| compound | symmetry | case | theory | remark | volume [Å³ per atom] | measured |
|---|---|---|---|---|---|---|
| rhombohedral MnBi2Te4 | R-3m | +4.5% uniaxial strain along [11-20] | PBE+D3(BJ) | not the ground state | 31 | unstrained MnBi2Te4 (R-3m): volume 31.69 Å³/atom (diffraction) |
| rhombohedral NbRu | R-3m | - | DFT (PBEsol) | - | 15 | NbRu (P4/mmm): volume 15.21 Å³/atom (diffraction) |
| monoclinic Hf2TiMoSi4 | Pm | +1% biaxial strain in the (001) plane | DFT (PBE) | - | 16 | - |
| tetragonal Pb3ZrNb2O9 | P4/mmm | -1% biaxial strain in the (001) plane | PET-OMat-S (machine-learned potential) | - | 14 | - |